Computed values

r2SCAN+rVV10 predicts that orthorhombic SiAs2 (Pbam) (no spin) has a theoretical band-gap energy of 1.14 eV. r2SCAN0 predicts that yttrium tungsten oxide (Y2W3O12) (C2/c) has a theoretical band-gap energy of 6.98 eV. HSE06 with spin-orbit coupling predicts that PbAuF5 (C2/c) has a theoretical band-gap energy of 2.83 eV. evGW0 predicts that barium calcium magnesium telluride (BaCaMgTe3) (Pnma) has a theoretical band-gap energy of 3.23 eV. HSE06+D3 predicts that GaTeI (Pmn21) has a theoretical band-gap energy of 2.25 eV. r2SCAN predicts that LiB2C2 (Pnnm) has a theoretical band-gap energy of 0.00 eV. HSE06 predicts that LiCaAlSb2 (P3m1) has a theoretical band-gap energy of 0.69 eV. GW (G0W0@r2SCAN) gives TlLaSe2 (R-3m) (start: r²SCAN) a theoretical band-gap energy of 2.42 eV. r2SCAN+D4 gives NbSI2 (P1) a theoretical band-gap energy of 0.82 eV. r2SCAN+U predicts that cobalt manganese indium oxide (CoMnIn2O6) (R3) has a theoretical band-gap energy of 1.68 eV. When BeTe (zinc blende, F-43m) is measured, the band gap is 2.8 eV (300 K, indirect, optical reflection). HSE06 predicts that wurtzite BeTe (P6_3mc) has a theoretical band-gap energy of 2.90 eV. HSE06 predicts that beryllium phosphide (BeP2) (P4_2/ncm) has a theoretical band-gap energy of 0.22 eV. r2SCAN predicts that Cs4BaSr3Sb3AsO12 (P3) has a theoretical band-gap energy of 3.20 eV. HSE06 gives lithium calcium nitride (LiCaN) (Pca2_1) a theoretical band-gap energy of 2.51 eV. r2SCAN predicts that Sc6Si10O29 (C2) has a theoretical band-gap energy of 5.04 eV. HSE06 gives Pa2Si2O9 (Pmmn) a theoretical band-gap energy of 5.10 eV. HSE06 predicts that SrPbLa2Ni2Ru2O12 (P1) has a theoretical band-gap energy of 2.06 eV. In experiments on In0.5Ga0.5P (alloy, F-43m), the band gap is 1.9 eV (295 K). an optimally tuned hybrid with spin-orbit coupling predicts that chalcopyrite In0.5Ga0.5P has a theoretical band-gap energy of 1.96 eV. r2SCAN+U predicts that beryllium chromium oxide (Be23CrO24) (P3m1) has a theoretical band-gap energy of 1.07 eV. r2SCAN predicts that Sc2Fe3Co intermetallic (P4_332) has a theoretical band-gap energy of 0.00 eV. HSE06 gives indium tin oxide (In2SnO5) (Cmcm) a theoretical band-gap energy of 2.98 eV. r2SCAN+U predicts that copper molybdenum oxide (CuMoO4) (P-1) has a theoretical band-gap energy of 2.12 eV. HSE06 predicts that K4Hf2(O2)F10 (Pnnm) has a theoretical band-gap energy of 6.23 eV. r2SCAN+rVV10 gives CaSbS2F (Pca2_1) (NM calculation) a theoretical band-gap energy of 1.13 eV. HSE06 predicts that cadmium zinc selenide (CdZn2Se3) (Cmc2_1) has a theoretical band-gap energy of 2.14 eV. r2SCAN+rVV10 gives calcium zirconium tin nitride (Ca9Zr5Sn4N18) (C2/m) a theoretical band-gap energy of 1.49 eV. r2SCAN gives yttrium niobium boride (YNbB4) (Pmmm) a theoretical band-gap energy of 0.00 eV. HSE06 gives Cu2SiP2 (I-42d) a theoretical band-gap energy of 0.00 eV. HSE06 gives CdMn5Al4As4Se6 (Pm) a theoretical band-gap energy of 2.44 eV. As measured, HfS3 (P21/m) has an optical gap of 2.8 eV (ZrSe3 type, optical absorption). HSE06 gives HfS3 (P21/m) a theoretical band-gap energy of 1.97 eV. HSEsol predicts that silver gold bromide (AgAuBr2) (C2/m) has a theoretical band-gap energy of 2.39 eV. r2SCAN predicts that Na3Sm5Rh5Ta3O24 (P21/m) (remark: 4f levels left out) has a theoretical band-gap energy of 1.01 eV.